AM05 gives Sb4AlNAs4 [No. 82] a calculated VBM–CBM gap of 0.0 eV.

HISS predicts that Y4Hf3ZrAs4 [No. 12] has a calculated VBM–CBM gap of 0.0 eV.

DFT-HSE06 predicts that Be2Zn3Se4Te [No. 160] has a calculated VBM–CBM gap of 2.5 eV.

DFT-HSE06 predicts that NbNiGe [No. 129] (on the lattice of ZrNiGe) has a calculated VBM–CBM gap of 0.0 eV.

HSEsol gives TiAu4Al3 [No. 123] a calculated VBM–CBM gap of 0.0 eV.

MS1 predicts that La2Ru4ZnGe3 [No. 115] has a calculated VBM–CBM gap of 0.0 eV.

When unstrained YRuO3 (Pnma) is measured, the band gap is 0.07 eV (temperature dependence of resistivity). PBEsol+DMFT gives YRuO3 [Pnma] (+2.4% biaxial strain in the (010) plane, other dimensions held) a calculated VBM–CBM gap of 0.0 eV.

DFT-r2SCAN predicts that Ni9In2Sb [No. 164] has a calculated VBM–CBM gap of 0.0 eV.

rMS-RPBEl gives YAuOSe [Cmme] a calculated VBM–CBM gap of 0.5 eV.

DD-r2SCANH predicts that MgZn7O8 [No. 156] (-1.5% biaxial strain in the (0001) plane) has a calculated VBM–CBM gap of 3.8 eV.

DFT-PBEsol gives TiReS3Se [No. 156] a calculated VBM–CBM gap of 0.0 eV.

PBE0 predicts that CaMg5Se6 [C2/m] (-1% biaxial strain in the (100) plane) has a calculated VBM–CBM gap of 3.7 eV.

HSEsol gives B2NP [No. 115] (-1.2% biaxial strain in the (110) plane) a calculated VBM–CBM gap of 1.9 eV.

DFT-PBEsol gives Mg3Hg2ZnS6 [No. 156] a calculated VBM–CBM gap of 0.7 eV.

DSH gives MgCd3S2Se2 [R3m] (+2% biaxial strain in the (0001) plane) a calculated VBM–CBM gap of 1.3 eV.

DFT-PBEsol gives Nb3Ru6InGa2 [Immm] a calculated VBM–CBM gap of 0.0 eV.